DFT results

Ga6AlAs7 (space group R3m), -3% uniaxial strain along [1-100]
functional: PET-OMAD-S (machine-learned potential)
volume: 22.4 Å3/atom

Ho2Mn12GaGe11 (space group P6mm)
functional: GGA-PBE
volume: 14.5 Å3/atom

ordered ZnSn0.5Si0.5O3 (space group R3), +0.8% biaxial strain in the (0001) plane
functional: PET-OMAD-S (machine-learned potential)
volume: 10.3 Å3/atom

ScCuS2 (space group P3m1), -0.8% uniaxial strain along [0001]
functional: MACE-MPA-0 (machine-learned potential)
volume: 18.3 Å3/atom
experimental value: unstrained ScCuS2 (P3m1): volume 18.40 Å³/atom (diffraction)

A15 Nb3Al (space group Pm-3n), +1% biaxial strain in the (110) plane
functional: AM05
volume: 17.2 Å3/atom

Cu2In3 (space group C2/m), at 5 GPa
functional: r²SCAN
volume: 18.2 Å3/atom

ordered Hf0.75Ti0.25O2 (space group I-42m), at 4 GPa
functional: PET-OMAD-S+D3(BJ) (machine-learned potential)
volume: 10.3 Å3/atom

α-MgCl2 (space group R-3m)
functional: PET-MAD-S 1.6+D3(BJ) (machine-learned potential)
volume: 22.1 Å3/atom
experimental value: volume 21.88 Å³/atom (diffraction)

Ta3CN2 (space group Imm2), Imm2 order with 33% unlike pairs
functional: GGA-PBEsol
volume: 10.8 Å3/atom

Li3In2 (space group P-3m1)
functional: vdW-DF-cx
volume: 20.7 Å3/atom
experimental value: Li3In2 (R-3m): volume 19.18 Å³/atom (diffraction)

Sn3Ge5 (space group Pm)
functional: RPBE
volume: 29.7 Å3/atom

Lu4NiCd (space group F-43m)
functional: GGA-PBEsol
volume: 22.7 Å3/atom

wurtzite AlSb (space group P6_3mc)
functional: GGA-PBEsol
volume: 29.1 Å3/atom
experimental value: AlSb (F-43m): volume 28.86 Å³/atom (diffraction)

WAl12 (space group Im-3)
functional: SevenNet-0 (machine-learned potential)
volume: 16.8 Å3/atom

cubic ZrO2 (space group Fm-3m)
functional: GGA-PBEsol
volume: 10.8 Å3/atom
experimental value: volume 11.34 Å³/atom (diffraction)

ordered Na2S0.5Se0.5 (space group Amm2)
functional: GGA-PBE
volume: 22.2 Å3/atom

ordered WGe0.5Si0.5Te4 (space group Pmmm)
functional: r²SCAN
volume: 28.7 Å3/atom

Mo4S3Se5 (space group P3m1), P3m1 order with 25% unlike pairs
functional: LDA
volume: 18.6 Å3/atom

CaZn5 (space group P6/mmm)
functional: LDA
volume: 15.4 Å3/atom

WC-type NbN (space group P-6m2)
functional: r2SCAN+rVV10
volume: 10.8 Å3/atom
experimental value: volume 10.44 Å³/atom (diffraction)

ordered Ga0.2Al0.8Sb (space group R3m)
functional: GGA-PBE
volume: 30.2 Å3/atom

CoPtNi (space group P3m1)
functional: GGA-PBEsol
volume: 12.3 Å3/atom

CdGeS2 (space group I4/mcm)
functional: GGA-PBEsol
volume: 25.0 Å3/atom

Ag3AsSe4 (space group I-42m)
functional: vdW-DF-C09
volume: 26.5 Å3/atom

H2S (space group P4_2nm)
functional: LDA
volume: 11.9 Å3/atom
experimental value: H2S (P42): volume 15.50 Å³/atom (diffraction)

HfVO4 (space group Pmc2_1)
functional: GGA-PBEsol
volume: 17.4 Å3/atom

Hf4CN3 (space group Cmmm)
functional: MACE-MPA-0 (machine-learned potential)
volume: 11.8 Å3/atom

HfZr2CN2 (space group P-3m1)
functional: MACE-MPA-0 (machine-learned potential)
volume: 12.3 Å3/atom

PdCuSn2 (space group Pnnm)
functional: RPBE
volume: 20.5 Å3/atom

ordered CdS0.5Se0.5 (space group P4/mmm), at 8 GPa
functional: GGA-PBE
volume: 20.2 Å3/atom

Ti2CoNiGe2 (space group Pmn2_1), -1.2% biaxial strain in the (001) plane
functional: GGA-PBE
volume: 13.8 Å3/atom

HfOs2 (space group P63/mmc), +1.5% uniaxial strain along [11-20]
functional: MACE-MPA-0 (machine-learned potential)
volume: 16.9 Å3/atom